| Crystal | Symmetry | Case | Method | Theoretical band gap [eV] | measured |
|---|---|---|---|---|---|
| ordered V₂In₀.₅Al₀.₅C | P6̄m2 | - | SCAN | 0.0 | - |
| Ca3 Ru1 S6 | R3̄c | - | r2SCAN-L | 0.0 | - |
| ordered Cd₀.₇₅Zn₀.₂₅S₀.₅Te₀.₅ | Pm | - | HSE06 | 1.1 | - |
| C1 Ti6 | P3̄1m | fixed Sc₆C cell | MS0 | 0.0 | - |
| ordered CsAl₀.₅In₀.₅C₂O₆ | P1̄ | fixed Cs₂AlGaC₄O₁₂ cell | GW (G₀W₀@HSE06) | 7.5 | - |
| Cd1 Cu2 S2 Se2 Si1 | C2 | - | DD-PBE0 | 1.7 | - |
| K1 Lu1 O2 | P6₃/mmc | at a pressure of 20 GPa | AM05 | 3.4 | - |
| C2 N4 O4 S3 | C2/c | at a pressure of 1.5 GPa | HSE06+D3(BJ) | 2.6 | - |
| Fe1 I3 Rb1 | P6₃/mmc | AFM ↑↓↑↓ | PBEsol | 0.0 | - |
| ordered Mg₀.₅Zn₀.₅S₀.₇₅Te₀.₂₅ | R3m | - | revM11 | 6.5 | - |
| C16H48Ge4Tl2P2 | P-1 | - | DD-r2SCANH | 5.8 | - |
| Ba2SnSeS6 | Pmn21 | - | M05-2X | 3.8 | - |
| Cu1 P2 Si1 | I4̄2d | under uniaxial strain of -1.2% in the [100] direction | HSE06 | 0.0 | - |
| MoPt | Pmma | -0.5% uniaxial strain along [100] | r²SCAN | 0.0 | - |
| Mg2PN3 | Cmc21 | +2.4% uniaxial strain along [010] | PBEsol+D3 | 3.6 | unstrained Mg2PN3 (Cmc21): band gap 5.3 eV (powder, N K-edge X-ray emission and absorption spectroscopy) |
| Au3 Cs1 Rb2 Sb2 | R3̄m | fixed CsK₂Au₃Sb₂ cell | HSE06 | 1.6 | - |
| Au2 Be1 F4 | I4̄2m | - | r2SCAN+D3(BJ) | 0.0 | - |
| Al1 Ge1 O6 Ta1 | P4₂nm | under uniaxial strain of +1% in the [001] direction | r2SCAN0 | 4.8 | - |
| SrCaCu2As2 | P-3m1 | - | HSE06 | 0.5 | - |
| Cl1 Se1 Y1 | Pmmn | - | LDA | 2.2 | - |
| Pt7 Zr1 | Fm3̄m | - | v2-sregTM | 0.0 | - |
| MgCu4Sn-type MgYNi₄ | - | under uniaxial strain of +2% in the [110] direction | r²SCAN | 0.0 | - |
| F1 H7 Lu8 O8 | R3m | at a pressure of 10 GPa | HSE06 | 4.3 | - |
| Hf1 Nb1 Pt2 Se8 | C2/m | - | r2SCAN+rVV10 | 0.0 | - |